DFT results

At the r²SCAN+D3(BJ) level, sudovikovite (PtSe2) (+2.25% equibiaxial strain in (0001)) shows a relative change in the (0001) interplanar spacing of -4.780 %.
At the r2SCAN meta-GGA level, Mo2W5Nb (P42/mmc) shows a mean density of states in a window of roughly ±0.4 eV centred on E_F of 0.425 states/eV per atom and a relative energy E_rel (reference: I4/mmm ordering) of 1.563 meV/atom.
According to HSE03+SOC, BaLuP2O8 (P-3m1) has a calculated energy gap of 0.0 eV.
At the DFT (PBEsol) level, InPtTi (P63/mmc) shows a mean density of states in a window of roughly ±0.2 eV centred on E_F of 0.667 states/eV per atom.
According to DFT (PBEsol), Pt2PdPbO6 (Cmmm) has a formation energy of -0.7 eV atom⁻¹.
At the r2SCAN meta-GGA level, Sr2Ca2Bi2Se (I4/mmm) (at 2 GPa) shows an absorption edge at α = 10 μm⁻¹ of 1.634 eV, a 589 nm reflectivity of 36.22 %, a refractive index at a wavelength of 589 nm of 3.754, a k at 589 nm of 0.971, a refractive index at a wavelength of 193 nm of 0.991 and a k at 193 nm of 1.584.
According to DFT (PBEsol), a free-standing 2D crystal of BiOBr has an E_vac − E_VBM of 7.2 eV.
At the GW (G0W0 from HSE06) level, Al2SiO5 (Pnnm) (under an applied pressure of 8 GPa) shows an absorption edge at α = 10 μm⁻¹ of 10.18 eV, a 589 nm reflectivity of 4.549 %, a refractive index at a wavelength of 589 nm of 1.542, a k at 589 nm of 0.000, a refractive index at a wavelength of 193 nm of 1.617 and a k at 193 nm of 0.000. As measured, Al2SiO5 (andalusite, Pnnm) at ambient pressure has a refractive index of 1.64 (approximate average index).
According to M11-L, Ir7Zr (Fm-3m) has a mean density of states in a window of roughly ±0.2 eV centred on E_F of 0.578 states/eV per atom.
According to r²SCAN-L, ThSi2-type YSi2 (I41/amd) has an atomic volume of 19 Å³/atom. In the lab, YSi2 (P6/mmm) shows a volume of 17.53 Å³/atom (diffraction).
According to rSCAN, Ru4CuAl5 (P4/mmm) has a mean density of states in a window of roughly ±0.2 eV centred on E_F of 0.576 states/eV per atom.
At the r2SCAN meta-GGA level, MAX-phase GaMo2C (uniaxially strained by -1.6% along [0001]) shows an atomic volume of 13 Å³/atom.
According to r2SCAN meta-GGA, GaCu2Fe (Fm-3m) (under an applied pressure of 6 GPa) has a maximum site-projected spin moment of 2.955 μB.
According to DFT (PBEsol), Sc2YB2N5 (R3m) (at 1.5 GPa) has an atomic volume of 11 Å³/atom.
According to DFT (PBEsol), FeNi3 (Pmmn) (-1% equibiaxial strain in (001)) has an atomic volume of 10 Å³/atom. As measured, unstrained FeNi3 (Pm-3m) has a volume of 11.14 Å³/atom (diffraction).
At the LAK level, Pb5GeO8 (P-1) (-2% biaxial strain in the (001) plane) (remark: doubtful) shows an electron effective mass m* of 1.24 m_0.
At the r2SCAN meta-GGA level, Ni4MoHf5 (P4/mmm) shows a formation energy of -0.3 eV atom⁻¹.
According to GW (G0W0 from r²SCAN), Ga4CdSb4Se (R3m) (biaxially strained by +1.6% in the (0001) plane, cell otherwise fixed) has a calculated energy gap of 0.8 eV.
According to PBEsol+DMFT, AgMnSnSe4 (Imma) has a maximum dynamically screened moment of a d shell in the paramagnetic state of 3.224 μB and a largest unscreened (instantaneous) d-shell local moment of 3.466 μB.
At the r2SCAN meta-GGA level, CoLa2PbSrTe2O12 (R3) (constrained to the BaSrLa2CoTe2O12 lattice) shows a calculated energy gap of 1.6 eV.
At the r2SCAN meta-GGA level, NiBaO2 (P3121) (collinear up-up-down state) (remark: doubtful) shows an energy measured from the state obtained with initially parallel spins of 231.1 meV per Ni atom.
According to MACE-MPA-0 (machine-learned potential), Al2CuPt2MnTi2 (P-4m2) has a stiffness matrix element C44 of 100.1 GPa, a Voigt-Reuss-Hill Poisson ratio ν_VRH of 0.348, an aggregate compressional wave velocity V_P of 4.805 km/s, a transverse wave speed c_T in a polycrystalline solid of 2.321 km/s and a θ_D^el of 320.8 K.
At the optB88-vdW level, C19H14F6N2 (P-1) (under an applied pressure of 1.5 GPa) shows a calculated direct gap E_g,dir of 1.716 eV.
At the PET-OMat-S (machine-learned potential) level, Sn8Au2Pd3Co (Pm) shows a Voigt–Reuss–Hill shear modulus of 23.26 GPa, a modulus of elasticity (Hill average) of 63.39 GPa, a Voigt-Reuss-Hill Poisson ratio ν_VRH of 0.362, an aggregate compressional wave velocity V_P of 3.406 km/s, a transverse wave speed c_T in a polycrystalline solid of 1.583 km/s and a θ_D^el of 189.4 K.
At the MACE-MPA-0 (machine-learned potential) level, Pd3Co (P63/mmc) shows an atomic volume of 15 Å³/atom.
According to AM05+U, AmOCl (P4/nmm) has a maximum site-projected spin moment of 6.116 μB.
According to MACE-MPA-0+D3(BJ) (machine-learned potential), NpCs2Cl6 (Fm-3m) has a formation energy of -2.1 eV atom⁻¹. Experimentally, NpCs2Cl6 (P-3m1) has a formation enthalpy of -1976 kJ/mol (298.15 K, selected value of the NEA critical review).
According to optB88-vdW, Cd2Pt2Mg3 (R-3m) (constrained to the Mg3Pt2In2 lattice) has a mean density of states in a window of roughly ±0.2 eV centred on E_F of 0.362 states/eV per atom.
According to r2SCAN meta-GGA, Cr4V9 (R-3m) (constrained to the V9W4 lattice) (remark: doubtful) has a mean density of states in a window of roughly ±0.4 eV centred on E_F of 0.854 states/eV per atom, a spin polarization near the Fermi level of 20.67 % and a maximum site-projected spin moment of 3.148 μB.
According to DFT-LDA, TaPt (Pm-3m) has an atomic volume of 16 Å³/atom.
At the r2SCAN meta-GGA level, Ga2B5N6P (R3m) (+2% biaxial strain in the (0001) plane, other dimensions held) shows a mean nearest-neighbour distance of 1.648 angstrom, a shortest B–neighbor distance in the first coordination shell of 1.508 angstrom and a d_max from B to its first coordination shell of 1.760 angstrom.
At the HSE06 hybrid DFT level, SnCa2O4 (Pbam) (+1% equibiaxial strain in (100)) shows a calculated energy gap of 4.5 eV. As measured, unstrained SnCa2O4 (Pbam) has a band gap of 5.05 eV.